Ge2Si7C (space group Imm2), [010], [100] shear strain component = +3% by DFT-HSE06 -> calculated band gap E_g 0.44 eV
Al5SeS4 (space group Immm), on the lattice of Sc5SeS4 by DFT-HSE06 -> near-Fermi-level density of states (DOS, window half-width ≈ 0.2 eV) 0.367 states/eV per atom
W3Pb (space group Pm-3n) by DFT (LDA) -> near-Fermi-level density of states (DOS, window half-width ≈ 0.2 eV) 0.543 states/eV per atom
monoclinic copper germanium sulphide, ε_biax = -1% in the (100) plane by DFT-r2SCAN -> calculated minimum direct energy gap 0.514 eV [measured: unstrained Cu2GeS3 (Cc): band gap 1.59 eV (exciton photoluminescence)]
H4PdO2I2 (space group Pmna), at 2.5 GPa by r²SCAN+rVV10 -> volume 15.3 Å³ per atom
InAlCl6 (space group C2), +1% uniaxial deformation along [100] by r²SCAN+D3(BJ) -> E_onset (α = 10 μm⁻¹) 4.748 eV, R at 589 nm 9.357 %, index of refraction at 589 nm 1.881, extinction coefficient κ (λ = 589 nm) 0.000, index of refraction at 193 nm 2.089, extinction coefficient κ (λ = 193 nm) 0.274
TiCo5 (space group F-43m), ε_biax = +2.25% in the (001) plane by mBEEF (remark: doubtful) -> near-Fermi-level density of states (DOS, window half-width ≈ 0.2 eV) 0.850 states/eV per atom, spin polarization near the Fermi level -56.65 %, maximum local spin moment 1.891 Bohr magnetons
Zn4AtI7 (space group Cm) by SCAN+rVV10 (remark: doubtful: it includes the strain energy of another functional's geometry) -> E_f -0.72 eV atom⁻¹
Pt2CuAl4 (space group C2/m) by DFT-PBEsol -> elastic-constant Debye temperature T_D 313.8 K
HfNbCSb (space group P-3m1) by PET-OMAD-S (machine-learned potential) -> incompressibility 160 GPa
CdPbSeTe (space group P4/nmm) by DFT-r2SCAN -> electron band mass 0.23 m0
Mg2Cd2SeTe3 (space group Amm2) by r²SCANh -> calculated band gap E_g 2.21 eV
NiFe (space group P42/mmc), started as Pmmm by DFT-HSE06 -> net spin moment 1.85 μB per atom [measured: NiFe (alloy, Fm-3m): saturation moment per atom 1.64 μB (magnetic induction)]
InNiGaF6 (space group P312) by AM05 -> net spin moment 0.22 μB per atom
SrAsH (space group R3m), ε_biax = -1.5% in the (0001) plane by vdW-DF-cx -> calculated minimum direct energy gap 1.546 eV
CuHg2AlTe4 (space group Pmn21), -1% uniaxial deformation along [100] by DFT-r2SCAN -> longest Al bond length in the first coordination shell 2.644 Å, mean strain normal to the load axis 0.296 %